| compound | symmetry | system | observed | functional | result |
|---|---|---|---|---|---|
| tetragonal SnZr2 | I4/mmm | neutral V_{Sn} defect, tin-rich, 27 atoms/cell | - | PET-MAD-S 1.6 (machine-learned potential) | defect formation enthalpy ΔHf 3.20 eV |
| tetragonal MnTi2Zr (110) | P4/mmm | film thickness 8.5 Å | - | PET-OMat-S (machine-learned potential) | surface formation energy 1.60 J/m^2 |
| orthorhombic MgPd4Pt (100) | Cmmm | film thickness 7.8 Å | - | r²SCAN | work function Φ 4.71 eV |
| Hf2As | P-62m | (10-10) surface, 18.7 Å film | - | PBEsol | calculated Eg 0.00 eV |
| orthorhombic Ni5PPt6 (001) | Immm | film thickness 5.7 Å | - | r²SCAN | average nearest-neighbour interatomic distance 2.511 Å; slab thickness between the outermost nuclei 4.483 Å; shortest interatomic contact 2.436 Å |
| HfVCo4 | F-43m | Zr substituting for Hf, 1 in 4 | - | OFR2 | DOS within ~0.4 eV of EF 1.322 states/eV per atom; spin polarisation in the vicinity of the Fermi level 1.66 %; highest spin moment of any atom 1.430 μ_B |
| beta-O4SiSr2 | - | - | a = 5.661, b = 7.081 Å (298 K, synchrotron powder X-ray diffraction, on the paper's own axes) | r²SCAN | a 5.681 Å; b-axis length 7.101 Å; cell length c 11.02 Å; lattice angle β of the conventional cell 117.8 degrees |
| hexagonal AsCo2Te2 | P6_3/mmc | 2D sheet, 2 layers thick | - | HSE06+D3(BJ) | calculated Eg 0.00 eV |